Calculated properties

[r²SCAN] europium diselenide [I4/mcm] (remark: the magnetic order is undecided): maximum on-site magnetic moment = 6.81 μB, Js = 1.04 T, magnitude of the spin polarisation P at the Fermi energy = 86 %, ferromagnetic stabilization energy relative to the lowest competing magnetic order = 1 meV per magnetic atom; vs experiment: saturation moment per atom 2.333 μB (tetragonal, single crystal, in a saturating field, 2 K, isothermal magnetisation)
[GGA-PBE] manganese(II) metaphosphate [C2]: maximum on-site magnetic moment = 3.94 μB, ferromagnetic stabilization energy relative to the lowest competing magnetic order = -6.3 meV per magnetic atom
[r²SCAN] U3P2S [P-3m1]: maximum on-site magnetic moment = 2.32 μB, Js = 0.69 T, magnitude of the spin polarisation P at the Fermi energy = 10 %, ferromagnetic stabilization energy relative to the lowest competing magnetic order = 35 meV per magnetic atom
[r²SCAN] K2LiFeH6 [Fm-3m]: maximum on-site magnetic moment = 0.87 μB, Js = 0.00 T, ferromagnetic stabilization energy relative to the lowest competing magnetic order = -1 meV per magnetic atom
[GGA-PBE] Mn2Si [P-3m1]: maximum on-site magnetic moment = 2.38 μB, Js = 0.02 T, magnitude of the spin polarisation P at the Fermi energy = 69 %, ferromagnetic stabilization energy relative to the lowest competing magnetic order = -295 meV per magnetic atom
[r2SCAN+U] Mn2Mo2O9 [R-3]: maximum on-site magnetic moment = 3.01 μB, Js = 0.00 T, ferromagnetic stabilization energy relative to the lowest competing magnetic order = -141 meV per magnetic atom
[r2SCAN+rVV10] ThMnPO [P4/nmm]: maximum on-site magnetic moment = 3.22 μB, Js = 0.00 T, magnitude of the spin polarisation P at the Fermi energy = 0.0 %, ferromagnetic stabilization energy relative to the lowest competing magnetic order = -54 meV per magnetic atom
[r2SCAN+U] MnV6O7 [R-3]: maximum on-site magnetic moment = 4.21 μB, Js = 0.00 T, ferromagnetic stabilization energy relative to the lowest competing magnetic order = -267 meV per magnetic atom
[GGA-PBE] CaFe3Ti4O12 [Im-3]: maximum on-site magnetic moment = 3.24 μB, Js = 0.00 T, ferromagnetic stabilization energy relative to the lowest competing magnetic order = -13 meV per magnetic atom; vs experiment: ordered moment 3.78 μB (for Fe, 1.5 K, neutron powder diffraction)
[r2SCAN+U] Fe5Nb2O12 [P1] (remark: the magnetic order is undecided): maximum on-site magnetic moment = 3.95 μB, Js = 0.00 T, ferromagnetic stabilization energy relative to the lowest competing magnetic order = -122 meV per magnetic atom
[r2SCAN+rVV10] AgRuF7 [P21]: maximum on-site magnetic moment = 1.54 μB, Js = 0.00 T, ferromagnetic stabilization energy relative to the lowest competing magnetic order = -47 meV per magnetic atom
[GGA-PBE] FeTiTaO6 [P-421m]: maximum on-site magnetic moment = 3.59 μB, Js = 0.00 T, ferromagnetic stabilization energy relative to the lowest competing magnetic order = -243 meV per magnetic atom
[r2SCAN+U] iron(II) oxide [I41/acd]: maximum on-site magnetic moment = 3.38 μB, Js = 0.00 T, ferromagnetic stabilization energy relative to the lowest competing magnetic order = -74 meV per magnetic atom; vs experiment: FeO (Fm-3m): ordered moment 4.03 μB (for Fe, for the composition Fe₀.₉₉O, at 8 K, by neutron diffraction, on a powder)
[r2SCAN+U] NaMnCl4 [Fdd2]: maximum on-site magnetic moment = 3.77 μB, Js = 0.32 T, ferromagnetic stabilization energy relative to the lowest competing magnetic order = 7 meV per magnetic atom
[r2SCAN+U] strontium manganate(VI) [P21/c] (remark: the magnetic order is undecided): maximum on-site magnetic moment = 0.85 μB, Js = 0.14 T, ferromagnetic stabilization energy relative to the lowest competing magnetic order = 0.8 meV per magnetic atom
[r2SCAN+U] Al3VO6 [R3]: maximum on-site magnetic moment = 1.53 μB, Js = 0.00 T, ferromagnetic stabilization energy relative to the lowest competing magnetic order = -2 meV per magnetic atom